Computed values

1. rhombohedral LuFe<sub>2</sub>O<sub>4</sub> (R-3m): optB86b-vdW (remark: in its own antiferromagnetic order) magnetic moment 0.00 μB per atom; vs experimental value: saturation moment per atom 0.4143 μB (charge-ordered layered rhombohedral-derived, magnetisation)
2. Heusler Pd<sub>2</sub>TiSn: revPBE magnetic moment 0.00 μB per atom
3. tetragonal Heusler Rh<sub>2</sub>FeSn: vdW-DF-cx magnetic moment 0.96 μB per atom; vs experimental value: saturation moment per atom 0.76 μB (tetragonally distorted Heusler, from low-field study)
4. tetragonal Na<sub>2</sub>MnGe<sub>2</sub>Se<sub>6</sub> (I4/mcm): r2SCAN0 (remark: in its own antiferromagnetic order) magnetic moment 0.00 μB per atom
5. Ti4Ni2O (Fd-3m): RPBE (remark: in its own antiferromagnetic order) magnetic moment 0.00 μB per atom
6. spinel ZnCr<sub>2</sub>Se<sub>4</sub>: vdW-DF-cx magnetic moment 0.86 μB per atom; vs experimental value: saturation moment per atom 0.82 μB (spinel, in a saturating field, 5 K, magnetometry)
7. andradite (Ca<sub>3</sub>Fe<sub>2</sub>Si<sub>3</sub>O<sub>12</sub>): revPBE (remark: in its own antiferromagnetic order) magnetic moment 0.00 μB per atom
8. galaxite (MnAl<sub>2</sub>O<sub>4</sub>): PBE0 (remark: in its own antiferromagnetic order) magnetic moment 0.00 μB per atom
9. hexagonal Ti<sub>2</sub>Ga (P6<sub>3</sub>/mmc): r2SCAN+D3 magnetic moment 0.24 μB per atom
10. uvarovite (Ca<sub>3</sub>Cr<sub>2</sub>Si<sub>3</sub>O<sub>12</sub>): r2SCAN+D4 (remark: in its own antiferromagnetic order) magnetic moment 0.00 μB per atom
11. L12 FeNi<sub>3</sub> (Pm-3m): B3LYP magnetic moment 1.50 μB per atom; vs experimental value: saturation moment per atom 1.2 μB (Cu3Au type, ordered, approximate)
12. GdFeO3 (Pnma): LAK (remark: in its own antiferromagnetic order) magnetic moment 0.00 μB per atom; vs experimental value: saturation moment per atom 0.0098 μB (orthoferrite, in a saturating field, weak ferromagnetic moment of canted antiferromagnet)